{"formula": "TiO2", "sg": "P6422", "xc": "hybrid DFT (HSE06)", "calculated smallest direct gap [eV]": 5.158, "measured": "TiO2 (anatase, I41/amd): smallest direct gap = 3.98 eV (experiment quoted from earlier work)"}
{"formula": "Sn₄S₇Se", "sg": "R3m", "case": "(0001)-plane biaxial strain: +3.6%", "xc": "WC", "calculated smallest direct gap [eV]": 0.673}
{"formula": "Cd₂SeTe", "sg": "P3m1", "case": "(0001)-plane biaxial strain: -1.5%", "xc": "PBE+D3", "calculated smallest direct gap [eV]": 0.176}
{"formula": "germanium difluoride (GeF₂)", "sg": "Pnma", "case": "-1.5% uniaxial deformation along [010]", "xc": "HSE06@PBE", "calculated smallest direct gap [eV]": 5.553}
{"formula": "ZnCaSeTe", "sg": "R3m", "xc": "PBE0@PBE", "calculated smallest direct gap [eV]": 3.045}
{"formula": "scandium aluminate (ScAlO₃)", "sg": "C2/m", "xc": "RPBE", "calculated smallest direct gap [eV]": 4.034}
{"formula": "ZrHfS₄", "sg": "P2₁/m", "xc": "hybrid DFT (HSE06)", "calculated smallest direct gap [eV]": 1.813}
{"formula": "SnHfO₄", "sg": "Cmmm", "case": "-2.4% uniaxial deformation along [001]", "xc": "GW (G0W0@PBE)", "calculated smallest direct gap [eV]": 4.133}
{"formula": "calcite CaCO3", "sg": "R-3c", "xc": "DFT (PBEsol)", "calculated smallest direct gap [eV]": 5.097}
{"formula": "cubic potassium borohydride", "sg": "F4̄3m", "case": "-1% uniaxial deformation along [110]", "xc": "HSE06@PBE", "calculated smallest direct gap [eV]": 7.660}
{"formula": "ZrTiSrBaO₆", "sg": "F4̄3m", "case": "(001)-plane biaxial strain: -0.8%", "xc": "DFT (PBEsol)", "calculated smallest direct gap [eV]": 2.400}
{"formula": "ZrHfGe₂O₈", "sg": "C2/m", "case": "+0.5% uniaxial deformation along [010]", "xc": "HSE06@PBE", "calculated smallest direct gap [eV]": 3.118}
{"formula": "InCaNH₂", "sg": "P6̄m2", "xc": "hybrid DFT (HSE06)", "calculated smallest direct gap [eV]": 1.541}
{"formula": "bismuth vanadate (BiVO₄)", "sg": "P4/nbm", "case": "+2.4% uniaxial deformation along [100]", "xc": "B3LYP", "calculated smallest direct gap [eV]": 2.669}
{"formula": "Al₂In₃As₅", "sg": "R3m", "case": "(0001)-plane biaxial strain: +2%", "xc": "hybrid DFT (HSE06)", "calculated smallest direct gap [eV]": 0.925}
{"formula": "PbCsBr₂Cl", "sg": "P4/mmm", "xc": "GW (G0W0@PBE)", "calculated smallest direct gap [eV]": 2.305, "measured": "PbCsBr2Cl (alloy, Pnma): band gap = 2.59 eV"}
{"formula": "GeSi₆C₇", "sg": "I4̄m2", "case": "(100)-plane biaxial strain: -3%", "xc": "DFT (LDA)", "calculated smallest direct gap [eV]": 1.036}
{"formula": "Nb₂LiNaO₆", "sg": "R3", "case": "4 GPa", "xc": "HSE06@PBE", "calculated smallest direct gap [eV]": 5.168}
{"formula": "Ga₂PAs", "sg": "P3m1", "case": "(0001)-plane biaxial strain: +1.6%", "xc": "HSE06@PBE", "calculated smallest direct gap [eV]": 1.345, "measured": "GaP0.5As0.5 (alloy, F-43m): smallest direct gap = 2.04 eV (polycrystal, 1e+17 carriers per cm³, 300 K, electroreflectance)"}
{"formula": "BST50 (BaSrTi₂O₆)", "sg": "Imm2", "case": "+2.4% uniaxial deformation along [100]", "xc": "AM05", "calculated smallest direct gap [eV]": 2.117, "measured": "BaSrTi2O6 (alloy, Pm-3m): smallest direct gap = 3.96 eV (film, optical transmittance)"}
{"formula": "InSbTe2Se", "case": "sheet, on the lattice of BiSbTe2Se", "xc": "hybrid DFT (HSE06)", "calculated smallest direct gap [eV]": 1.236}
{"formula": "HfTiO4", "sg": "Pc", "xc": "DFT (PBE)", "calculated smallest direct gap [eV]": 2.891}
{"formula": "AlGaO₃", "sg": "R3c", "case": "5 GPa", "xc": "HSE06@PBE", "calculated smallest direct gap [eV]": 6.024, "measured": "AlGaO3 (alloy, R-3c): band gap = 6.45 eV (film, XPS energy-loss onset)"}
{"formula": "zinc-blende ZnTe", "xc": "GW (G0W0@PBE)", "calculated smallest direct gap [eV]": 1.944, "measured": "band gap = 2.39 eV (2 K)"}
{"formula": "In2GaAlP4", "sg": "I-4", "case": "+2% biaxial strain in the (100) plane, other dimensions held", "xc": "DFT (PBEsol)", "calculated smallest direct gap [eV]": 1.131}
{"formula": "hafnium germanate (HfGeO₄)", "sg": "P2/c", "xc": "DFT (PBEsol)", "calculated smallest direct gap [eV]": 3.736}
{"formula": "marcasite-type iron diselenide", "xc": "DFT (LDA)", "remark": "doubtful", "calculated smallest direct gap [eV]": 0.659}
{"formula": "wurtzite CdTe", "sg": "P63mc", "xc": "PBE+D3", "calculated smallest direct gap [eV]": 0.711, "measured": "CdTe (wurtzite, P63mc): band gap = 1.53 eV (nanostructure, micro-photoluminescence)"}
{"formula": "Mg₂Br₃I", "sg": "P3m1", "case": "+3% uniaxial deformation along [112̄0]", "xc": "GW (G0W0@PBE)", "calculated smallest direct gap [eV]": 4.663}
{"formula": "In3GaP2As2", "sg": "Pmm2", "xc": "GW (G0W0@PBE)", "calculated smallest direct gap [eV]": 0.702}
{"formula": "SnSiO₄", "sg": "Cmmm", "case": "(100)-plane biaxial strain: -0.8%", "xc": "HSE06@PBE", "calculated smallest direct gap [eV]": 3.794}
{"formula": "cubic perovskite lanthanum aluminate", "case": "9 GPa", "xc": "DFT (PBE)", "calculated smallest direct gap [eV]": 3.684, "measured": "LaAlO3 (R-3c) at ambient pressure: band gap = 5.6 eV (single crystal, optical measurement)"}